DFT results

DFT-r2SCAN run on FeSi-type CrSi, (001) surface plane, film thickness 9.1 Å (remark: doubtful) finished: WF = 4.40 eV [experiment: CrSi (P213): work function = 3.47 eV (298 K)]
MACE-MPA-0 (machine-learned potential) run on BaZrO2 (R3m) (remark: without LO-TO splitting) finished: highest optical phonon frequency at Γ = 499 cm-1
DFT-r2SCAN run on ordered Ga0.5Al0.5P (#156), (11-20) surface plane, film thickness 9.7 Å finished: conduction band minimum below the vacuum level = 3.92 eV
DFT-PBEsol run on In2GaN3 (#156), neutral In-on-Ga antisite (site 2 of 2), pure-element reservoirs, 36-atom supercell finished: E_f = 0.69 eV
PET-OMAD-S (machine-learned potential) run on ZnGeN2 (R3m), (11-20) surface, 4.8 Å film finished: E_surf = 1.42 J m-2
SevenNet-0 (machine-learned potential) run on Ag2NiSn (#129) (remark: doubtful: it relaxed to a cell whose proportions differ from the given one's by over 8%) finished: Voigt–Reuss–Hill shear modulus = 12.63 GPa, Young's modulus (Voigt–Reuss–Hill average) = 36.25 GPa, single-crystal elastic constant C11 = 120.2 GPa, single-crystal elastic constant C12 = 89.26 GPa, single-crystal elastic constant C13 = 83.03 GPa, single-crystal elastic constant C33 = 98.50 GPa
DFT-r2SCAN run on Si2CGe (#25), N incorporated on the C sublattice, 1-in-8 replacement finished: electronic density of states near the Fermi level (within about 0.4 eV) = 0.194 states/eV per atom
PBE+D3(BJ) run on AlCl3 (#12), neutral Li interstitial, (001) biaxial strain ε = +2.4%, 32-atom cell, Cl-rich limit finished: E_f = 0.43 eV
DFT-PBEsol run on Co2B (#140) finished: electronic density of states near the Fermi level (within about 0.2 eV) = 1.063 states/eV per atom, spin polarization near EF = -49.62 %, maximum atom-resolved spin moment = 0.902 μB [experiment: ordered moment = 0.8 μB (tetragonal CuAl2-type, for Co)]
DFT-PBEsol run on GeSi9 (R3m), P substituting for Ge, 1 in 4 finished: a = 3.856 Å, cell parameter along the c axis = 46.85 Å, mean distance between the dopant and its 4 nearest neighbours = 2.337 Å, ΔV_atom/V_atom = -0.985 %
DFT-PBE run on ordered In0.25Ga0.75P (#156), (11-20) surface plane, film thickness 9.9 Å finished: mean nearest-neighbour distance = 2.382 Å, z_max − z_min of the slab's atomic positions = 8.769 Å, minimum atomic pair distance r_min = 2.311 Å
DFT-PBE run on Mn3Ir2Al3 (#187), Zn incorporated on the Al sublattice (9-fold site), 8.33% Zn doping (remark: doubtful: the average over energy may be far from the value at the Fermi level itself, and can even change the other way) finished: spin polarization near EF = -14.50 %